karrooite (MgTi₂O₅) [Cmcm, orthorhombic]
functional: AM05
remark: doubtful: it includes the strain energy of another functional's geometry
ΔEf: -3.0 eV atom⁻¹
experiment: formation enthalpy -2509 kJ/mol (298 K, NIST-JANAF thermochemical tables)

InGa₂Bi₃ [P3m1, trigonal], neutral missing In atom (VIn), 24 atoms per supercell
functional: DFT-PBE
mean outward NN displacement Δr around the defect: -0.478 Å
maximum change in position of a host atom: 0.504 Å

ZrTiN2 [Cmmm], neutral Zr vacancy (site 1 of 2), 32-atom cell, from the pure elements
functional: PET-MAD-S 1.6 (machine-learned potential)
E_f: 2.8 eV

NbMoSe₂S₂ [P3m1, trigonal], neutral antisite Mo on the Nb sublattice (MoNb), 24-atom supercell, referenced to the pure elements
functional: PET-OMAD-S (machine-learned potential)
remark: doubtful: it includes the strain energy of another functional's geometry
E_f: 0.4 eV

InGaAsSb [R3m, rhombohedral], neutral antisite Ga on the Sb sublattice (GaSb), 28-atom supercell, referenced to the pure elements
functional: DFT-PBEsol
E_f: 1.3 eV

Na₂NiAlF₇ [Imma, orthorhombic]
functional: DFT-r2SCAN
average volume per atom: 12 Å³ per atom

alpha-Si₃N₄, N-site S (SN) (site 3 of 4), site fraction 1/16
functional: HSE06@PBE
calculated largest Eg near the Fermi energy: 2.815 eV
calculated E_LUMO − E_HOMO: 1.454 eV
total spin magnetic moment of the cell: 1 Bohr magnetons
largest local magnetic moment (spin contribution): 0.188 Bohr magnetons
experiment: undoped Si3N4 (P31c): optical gap 5.6 eV (powder, diffuse reflectance edge)

ZrTi3Re8 [P3m1]
functional: PET-OMat-S (machine-learned potential)
ΔEf: -0.3 eV atom⁻¹

Nb2AsP [Imm2]
functional: DFT-PBEsol
transverse wave speed cT in a polycrystalline solid: 3.811 km/s
Debye temperature ΘD from the average sound velocity: 497.0 K

Al₂InGa₃Sb₆ [Cm, monoclinic]
functional: DFT-PBEsol
Hill-averaged shear modulus GH: 27.70 GPa
isotropic Young's modulus in the Voigt–Reuss–Hill (VRH) scheme: 70.19 GPa
νH: 0.267
HV (empirical estimate): 4.182 GPa
longitudinal sound speed in the polycrystalline material: 4.109 km/s
transverse wave speed cT in a polycrystalline solid: 2.316 km/s

tetragonal SrWO₄, (001)-oriented surface, film 5.9 angstroms in thickness
functional: DFT (LDA)
surface energy γ: 0.6 J m⁻²

ε-HfH₂ [I4/mmm, tetragonal], Hf-site W (WHf), site fraction 1/16
functional: DFT-r2SCAN
substitution energy E_sub: 3.1 eV

Hf₂Zr₂TiN₅ [R-3m, rhombohedral]
functional: DFT-PBEsol
lattice parameter a: 3.163 Å
unit cell dimension c: 38.58 Å

SnGe4 [C2/m], (100) surface, 12.1 Å film, hydrogen-capped
functional: DFT-PBE
γ (relative to bulk and molecular H₂): 0.389 J m⁻²

SnGe₃Si₂N₈ [Pm, monoclinic], neutral missing Ge atom (VGe) (site 3 of 3), 28 atoms per supercell
functional: PBEsol0
remark: doubtful
calculated largest Eg near the Fermi energy: 1.660 eV

Hg2In [I4/mmm], (100) surface, 7.3 Å film
functional: DFT-PBEsol
work function Φ: 4.2 eV

MoSi2 [Fmmm], neutral Mo vacancy, under +0.75% of biaxial strain in the (110) plane, 27-atom cell
functional: DFT-PBE
mean outward NN displacement Δr around the defect: -0.022 Å
maximum change in position of a host atom: 0.042 Å

Fe₄Ni₃PdB₈ [Cm, monoclinic]
functional: revPBE
average volume per atom: 8 Å³ per atom

PbSi₃CGe₃ [Cm, monoclinic], (010)-oriented surface, film 3.8 angstroms in thickness
functional: DFT-PBEsol
remark: doubtful
DOS within ~0.2 eV of EF: 0.347 states/eV per atom

ScAlN₂ [P3m1, trigonal], N-site Se (SeN) (site 2 of 6), site fraction 1/18
functional: DFT-PBE
total spin magnetic moment of the cell: 1 Bohr magnetons
largest local magnetic moment (spin contribution): 0.075 Bohr magnetons

LiAg3H4F8 [R-3m]
functional: vdW-DF2
remark: doubtful
orientationally averaged effective hole mass (harmonic average): 8.297 mₑ

GaAlN₂ [Cm, monoclinic], (010)-oriented surface, film 6.3 angstroms in thickness
functional: PBE0@PBE
calculated bandgap: 4.2 eV

CrFeAs [P4/nmm]
functional: DFT-PBEsol
remark: doubtful; without LO-TO splitting
ω_max(Γ): 331 cm-1
experiment: CrFeAs (P-62m): highest zone-centre phonon 318 cm⁻¹ (295 K, polarised infrared reflectance)

3R-WS₂, 2D sheet, 5-layer
functional: DFT (LDA)
remark: doubtful
IP: 4.9 eV
experiment: WS2 (R3m): ionisation energy 5.74 eV (film, 1 layer)